Calculated properties

| Crystal | Space group | Case | Functional | Remark | Result | observed |
|---|---|---|---|---|---|---|
| (001) Sc$_{2}$ZnN surface | Cmcm, No. 63 | 6.6 Å thin film | optB88-vdW | - | density of states within about 0.2 eV of the Fermi level 0.888 states/eV per atom | - |
| (010) CdHg$_{2}$Te$_{3}$ surface | Cc, No. 9 | 6.9 Å thin film | PBEsol | - | ionization potential 4.9 eV | - |
| MgYAu$_{2}$ | P4/mmm, No. 123 | - | PBEsol | doubtful | density of states within about 0.2 eV of the Fermi level 0.502 states/eV per atom; mean Fermi velocity 6.530 10⁵ m/s | - |
| MnNi$_{2}$Al$_{3}$ | P4/mmm, No. 123 | - | PBEsol | - | lowest optical phonon at the zone centre (negative if imaginary) 144.8 cm⁻¹ | - |
| (10$\bar{1}$0) Ti$_{5}$Ta surface | P$\bar{6}$2m, No. 189 | 17.4 Å thin film | HSE06 | - | calculated band gap 0.0 eV | - |
| (100) VGeSb surface | P4/nmm, No. 129 | 5.4 Å thin film | HSE06 | doubtful | work function 4.3 eV | - |
| NiCuZnAl | P4mm | (110) surface, 6.1 Å film | r2SCAN | doubtful | density of states within about 0.2 eV of the Fermi level 0.361 states/eV per atom | - |
| CaScZn$_{4}$ | F$\bar{4}$3m, No. 216 | - | PBEsol | - | density of states within about 0.4 eV of the Fermi level 0.557 states/eV per atom | - |
| Co$_{2}$Pt | - | film with its surfaces parallel to the (001) planes, about 11 Å thick, with iron in place of the outermost cobalt | mBEEF | - | net magnetic moment 1.6 μB per atom | - |
| Ti$_{3}$WGeSi$_{7}$ | P2, No. 3 | neutral vacant Si site (VSi) (site 5 of 7), 36-atom cell, μ$_{i}$ = μ$_{i}$(pure element) | HSE06 | doubtful: it includes the strain energy of another functional's geometry | formation energy 2.4 eV | - |
| CsRhS$_{2}$ | C2/m, No. 12 | - | M05 | - | calculated band gap 2.9 eV | - |
| CeAgGe | P6$_{3}$mc, No. 186 | - | r2SCAN | - | largest spin moment on one atom 0.995 μB | ordered moment 1.6 μB (for Ce, neutron powder diffraction) |
| HfNb$_{2}$VN$_{4}$ | P3m1, No. 156 | - | r2SCAN | - | formation energy -1.4 eV per atom | - |
| (101) Nb$_{5}$AlSn$_{2}$ surface | I4/mcm, No. 140 | 6.9 Å thin film | r2SCAN | - | work function 4.0 eV | - |
| chalcopyrite AlCuSe<sub>2</sub> | I-42d | B dopant on a Cu site, 1 out of 8 | r2SCAN | - | lattice constant a 5.629 Å; lattice constant c 10.80 Å; mean distance from the doped site to its 4 nearest neighbours 2.188 Å; change in volume per atom -1.023 % | - |
| LaRhP | I4$_{1}$md, No. 109 | substitutional Ba on the La site (BaLa), 1 out of 10 | r2SCAN | - | substitution energy 1.6 eV | - |
| Y$_{3}$GeC | Cmcm, No. 63 | neutral interstitial N atom (N$_{i}$), supercell size: 30 atoms | MS-PBEl | - | density of states within about 0.4 eV of the Fermi level 0.556 states/eV per atom | - |
| MgZr$_{2}$ScRu$_{2}$ | I4mm, No. 107 | - | optB86b-vdW | - | calculated band gap 0.0 eV | - |
| Zr$_{2}$GaSb$_{3}$ | P$\bar{4}$m2, No. 115 | substitutional Sn on the Ga site (SnGa), 1 out of 4 | r2SCAN+SOC | - | substitution energy 0.4 eV | - |
| θ-Al2Cu | I4/mcm | Cd substituting for Cu, 12.5% Cd | r2SCAN | - | density of states within about 0.4 eV of the Fermi level 0.313 states/eV per atom | - |
| Y3Pt2PdIn2Sn | Amm2 | - | mBEEF | doubtful: it includes the strain energy of another functional's geometry | formation energy -1.2 eV per atom | - |
| Ba$_{3}$Ru$_{2}$O$_{8}$ | R$\bar{3}$m, No. 166 | - | CHGNet 0.3.0 (machine-learned potential) | - | shear modulus (Hill average) 12.53 GPa; Young's modulus (Hill average) 34.71 GPa; elastic constant C11 56.11 GPa; elastic constant C12 40.67 GPa; elastic constant C13 41.84 GPa; elastic constant C33 112.1 GPa | - |
| Sc$_{4}$SSe$_{5}$ | C2/m, No. 12 | substitutional Br on the Se site (BrSe) (site 1 of 3), 1 out of 15 | PBEsol | doubtful: it relaxed to a cell whose proportions differ from the given one's by over 8% | density of states within about 0.4 eV of the Fermi level 0.102 states/eV per atom | - |
| (101) CuGaAl surface | P4/nmm, No. 129 | 9.9 Å thin film | GAM | doubtful: it includes the strain energy of another functional's geometry | surface energy 1.1 J/m² | - |
| Hf$_{3}$VTe$_{8}$ | R$\bar{3}$m, No. 166 | nanosheet, 1-layer | GAM | doubtful | net magnetic moment 0.1 μB per atom | - |
| VB$_{2}$F$_{8}$ | C2/m, No. 12 | substitutional O on the F site (O$_{F}$) (site 3 of 3), 12.5% O substitution | HSE06+D3(BJ) | - | calculated gap between filled and empty levels 3.799 eV; net spin moment of the cell 2 μB; largest spin moment on one atom 1.924 μB | - |
| YAgAl | P3m1, No. 156 | substitutional Mg on the Ag site (MgAg), 1 out of 18 | SCAN+rVV10 | - | density of states within about 0.4 eV of the Fermi level 0.533 states/eV per atom | - |
| (110) La$_{3}$IrAu surface | Cmcm, No. 63 | 11.9 Å thin film | PBEsol | - | work function 2.9 eV | - |
| Rb$_{2}$AgCrCl$_{6}$ | Fm$\bar{3}$m, No. 225 | - | HSE06 | - | calculated widest gap near the Fermi level 2.676 eV; calculated gap between filled and empty levels 2.676 eV; largest spin moment on one atom 2.904 μB | - |
| BaCa$_{3}$Pd | - | film with its surfaces parallel to the (10$\bar{1}$0) planes, film thickness ~14 Å, plane indexed on the ordered lattice, Eu replacing the outermost Ba atoms | r2SCAN | - | calculated band gap 0.0 eV | - |
| Ti2Pd2In | P4/mbm | - | PBEsol | without LO-TO splitting | highest zone-center phonon frequency 272 cm⁻¹ | - |
| In6Al7 | R-3m | - | r2SCAN | - | calculated band gap 0.0 eV | - |